DFT results

TlNa₂PO₄ (space group #121); OFR2; calculated largest gap near EF: 3.526 eV; calculated HOMO-LUMO gap: 3.526 eV
4H-SnS₂, Pb_Sn defect, on 1 of 8 sublattice sites; HSE; calculated largest gap near EF: 1.191 eV; calculated HOMO-LUMO gap: 1.191 eV; vs experimental value: undoped SnS2 (4-layer polytype, P63mc): band gap = 2.22 eV (optical absorption)
MgB₄ (space group #62), O_B defect (5-fold site), on 1 of 32 sublattice sites; HSE; calculated largest gap near EF: 0.772 eV; calculated HOMO-LUMO gap: 0.000 eV
SnGe4O9 (space group C2), neutral Sn interstitial, 28-atom cell; DD-r2SCANH (remark: doubtful); calculated largest gap near EF: 1.209 eV
Ta₂BaO₆ (space group #123), V_O× defect (6-fold site), 36-site supercell; r²SCAN (remark: doubtful: the moment doesn't fit the electron count, so bands are partly filled on this k-mesh); calculated largest gap near EF: 2.337 eV; calculated HOMO-LUMO gap: 0.000 eV; vs experimental value: undoped Ta2BaO6 (orthorhombic): band gap = 4.1 eV
ordered CdS₀.₇₅Se₀.₁₂₅Te₀.₁₂₅ (space group #160), Te_Cd× defect (site 4 of 8), 48-site supercell; HSE; calculated largest gap near EF: 0.755 eV; calculated HOMO-LUMO gap: 0.755 eV
MnLi₂TeO₆ (space group #5), V_Li× defect (6-fold site), 30-site supercell; HSE; calculated largest gap near EF: 3.127 eV; calculated HOMO-LUMO gap: 0.275 eV; total magnetization of the cell: 8 μ_B; maximum site-projected spin moment: 2.735 μ_B
SnS (space group #83), Se_S defect (site 1 of 2), on 1 of 16 sublattice sites; HSE12+SOC; calculated largest gap near EF: 0.944 eV; calculated HOMO-LUMO gap: 0.944 eV; vs experimental value: undoped SnS (orthorhombic, Pnma): band gap = 1.07 eV (ceramic)
Al₃Ga₄P₇ (space group #44), V_P× defect (site 1 of 4), 28-site supercell; mBEEF; calculated largest gap near EF: 0.597 eV; calculated HOMO-LUMO gap: 0.000 eV
ordered GaP₀.₂₅As₀.₇₅ (space group #156), V_As× defect (site 2 of 6), 48-site supercell; r²SCAN (remark: doubtful); calculated largest gap near EF: 0.330 eV; vs experimental value: GaP0.25As0.75 (alloy, F-43m): band gap = 1.72 eV (film, photoluminescence)
Zn₂BaB₂O₆ (space group #2), Ag_Zn defect, on 1 of 6 sublattice sites; HSE; calculated largest gap near EF: 3.015 eV; calculated HOMO-LUMO gap: 1.632 eV; total magnetization of the cell: 1 μ_B; maximum site-projected spin moment: 0.441 μ_B
In₂YRbCl₆ (space group #146); DD-RSH-CAM; calculated largest gap near EF: 5.513 eV; calculated HOMO-LUMO gap: 5.513 eV
Y₂GeCl₂, nanosheet; HSE; calculated largest gap near EF: 0.602 eV; calculated HOMO-LUMO gap: 0.602 eV
Zn₅CdSe₆ (space group #21), Fe_Zn defect (site 1 of 3), on 1 of 10 sublattice sites; GGA-PBEsol (remark: doubtful: it relaxed to a cell whose proportions differ from the given one's by over 8%); calculated largest gap near EF: 0.448 eV; calculated HOMO-LUMO gap: 0.015 eV; vs experimental value: undoped Zn5CdSe6 (alloy, F-43m): band gap = 2.43 eV (295 K, free-exciton photoluminescence)
Cd6HgSe7 (space group R3m), Mg substituting for Cd (site 4 of 6), 1 in 18; r²SCAN; calculated largest gap near EF: 0.600 eV; calculated HOMO-LUMO gap: 0.600 eV
ordered AlAs₀.₇₅Sb₀.₂₅ (space group #38), Sn_Sb defect, on 1 of 4 sublattice sites; HSE; calculated largest gap near EF: 0.681 eV; calculated HOMO-LUMO gap: 0.000 eV
H₆NC₂OCl (space group #11); r2SCAN+D3(BJ); calculated largest gap near EF: 4.753 eV; calculated HOMO-LUMO gap: 4.753 eV
ilmenite TiMgO₃, Pb_Mg defect, on 1 of 8 sublattice sites; HISS; calculated largest gap near EF: 3.894 eV; calculated HOMO-LUMO gap: 3.894 eV; vs experimental value: undoped TiMgO3 (R-3): band gap = 3.7 eV (298 K)
HfS₂, P_S defect in a sheet, on 1 of 24 sublattice sites; r²SCAN; calculated largest gap near EF: 1.467 eV; calculated HOMO-LUMO gap: 0.000 eV
PbCa₂I₆ (space group #166); SCAN+rVV10; calculated largest gap near EF: 2.828 eV; calculated HOMO-LUMO gap: 2.828 eV
SiGe (space group Imm2), Sn substituting for Ge (next to 4 Si), 1 in 16; r²SCAN; calculated largest gap near EF: 0.591 eV; calculated HOMO-LUMO gap: 0.591 eV; vs experimental value: Si0.5Ge0.5 (alloy, amorphous): optical gap = 1.43 eV (film, hydrogenated a-Si,Ge:H, about 50 at.% Ge, magnetron sputtered, Tauc plot)
MnBaO₃ (space group #160), V_Mn× defect (site 3 of 3), 30-site supercell; optB88-vdW; calculated largest gap near EF: 0.359 eV; calculated HOMO-LUMO gap: 0.000 eV
SnZnMgO₄ (space group #8), S_O defect (site 5 of 6), on 1 of 16 sublattice sites; optB88-vdW; calculated largest gap near EF: 0.486 eV; calculated HOMO-LUMO gap: 0.023 eV
beta-TaLi₃O₄ (space group #15), Pt_Li defect (site 3 of 3), on 1 of 12 sublattice sites; HSE; calculated largest gap near EF: 2.180 eV; calculated HOMO-LUMO gap: 2.180 eV; total magnetization of the cell: 1 μ_B; maximum site-projected spin moment: 0.667 μ_B; vs experimental value: undoped TaLi3O4 (C2/c): smallest direct gap = 4.85 eV (diffuse reflectance)
ordered GeS₀.₂Se₀.₆Te₀.₂ (space group #160); HSE; calculated largest gap near EF: 0.505 eV; calculated HOMO-LUMO gap: 0.505 eV
VCu₃S₃Se (space group #160), As_S defect, on 1 of 12 sublattice sites; HSE; calculated largest gap near EF: 1.534 eV; calculated HOMO-LUMO gap: 0.000 eV
Y₄Ba₃O₉ (space group #146), Au_Y defect (site 4 of 4), 25% Au doping; DFT-LDA (remark: doubtful); calculated largest gap near EF: 1.193 eV; vs experimental value: undoped Y4Ba3O9 (R3): band gap = 5.59 eV (powder, diffuse reflectance)
PdK₂F₆ (space group #164); DD-RSH-CAM; calculated largest gap near EF: 8.653 eV; calculated HOMO-LUMO gap: 8.653 eV
Ta₂O₅ (space group #65); HSE06@PBE; calculated largest gap near EF: 3.986 eV; calculated HOMO-LUMO gap: 3.986 eV; vs experimental value: Ta2O5 (phase not stated): band gap = 4.0 eV
Al₃GaN₃P (space group #8), Oᵢ× defect, 32-site supercell; r2SCAN+D4; calculated largest gap near EF: 0.358 eV; calculated HOMO-LUMO gap: 0.358 eV
Rb2VMnF6 (space group Fm-3m); DD-r2SCANH; calculated largest gap near EF: 5.336 eV; calculated HOMO-LUMO gap: 5.336 eV; maximum site-projected spin moment: 4.670 μ_B
PtN2 (space group Pa-3), Sc substituting for Pt, 1 in 8; HSE; calculated largest gap near EF: 1.264 eV; calculated HOMO-LUMO gap: 0.000 eV